Simulation summary

Co3Ga2Sn2 in Cm was studied in SevenNet-l3i5 (machine-learned potential), where its bulk modulus B equals 124 GPa.
Cs2SnI6 double perovskite was studied in DFT (PBEsol), where its bulk modulus B equals 11 GPa.
LaPdAl3 in I4mm was studied in DFT (PBE), where its bulk modulus B equals 85 GPa.
Within SevenNet-l3i5 (machine-learned potential), CrMoN2 in P-3m1 is found to have a bulk modulus B of 277 GPa.
Ca4AsNbS8 in C2/m was studied in PET-MAD-S 1.6 (machine-learned potential), where its bulk modulus B equals 57 GPa.
zinc-blende AlP in F-43m was studied in PW91, where its bulk modulus B equals 83 GPa. As measured, it has a bulk modulus of 95 GPa.
Within DFT (PBE), CoTi in Pm-3m (fixed CoFe cell) is found to have a bulk modulus B of 281 GPa. Experiment gives unstrained CoTi (Pm-3m) a bulk modulus of 154 GPa.
Within PET-OMAD-S (machine-learned potential), SnSi13 in R3 (fixed GeSi13 cell) is found to have a bulk modulus B of 95 GPa.
Within DFT (PBEsol), Ag5CuSn2 in Pmm2 is found to have a bulk modulus B of 104 GPa.
HfZr3N4 in Pm-3m (fixed HfTi3N4 cell) was studied in r2SCAN meta-GGA, where its bulk modulus B equals 515 GPa.
Fe in Fm-3m was studied in MEAM (force field), where its bulk modulus B equals 172 GPa. When Fe (α, Im-3m) is measured, the bulk modulus is 172 GPa (293 K).
In6AsSb5 in P3m1 was studied in SevenNet-0 (machine-learned potential), where its bulk modulus B equals 38 GPa.
Ge4S7Se in P3m1 was studied in PET-MAD-S 1.6+D3(BJ) (machine-learned potential), where its bulk modulus B equals 48 GPa.
Within PET-MAD-S 1.6 (machine-learned potential), Hf3MoN4 in Cmmm is found to have a bulk modulus B of 245 GPa.
Within DFT-LDA, rutile HfO2 is found to have a bulk modulus B of 245 GPa. Experiment gives HfO2 (PbCl2 type, Pnma) a bulk modulus of 340 GPa.
Co2Cu in P-3m1 was studied in DFT (PBE), where its bulk modulus B equals 177 GPa.
InGaN2 in R-3m was studied in r²SCAN+rVV10, where its bulk modulus B equals 212 GPa.
Within rev-vdW-DF2, 1T-WSe2 in P-3m1 is found to have a bulk modulus B of 49 GPa. As measured, WSe2 (P63/mmc) has a bulk modulus of 72 GPa.
LaCu in Pm-3m was studied in PET-OMAD-S (machine-learned potential), where its bulk modulus B equals 63 GPa.
HfRuV2S8 in P2/m was studied in MACE-MPA-0 (machine-learned potential), where its bulk modulus B equals 77 GPa.
Ca3CSe in Pm-3m was studied in PET-OMat-S (machine-learned potential), where its bulk modulus B equals 49 GPa.
Hf4VC5 in I4/mmm was studied in MACE-MPA-0 (machine-learned potential), where its bulk modulus B equals 267 GPa.
Within SevenNet-0 (machine-learned potential), In3GaSb4 in P-43m is found to have a bulk modulus B of 37 GPa.
Ba3In2O5F2 in I4/mmm was studied in PET-OMAD-S (machine-learned potential), where its bulk modulus B equals 92 GPa.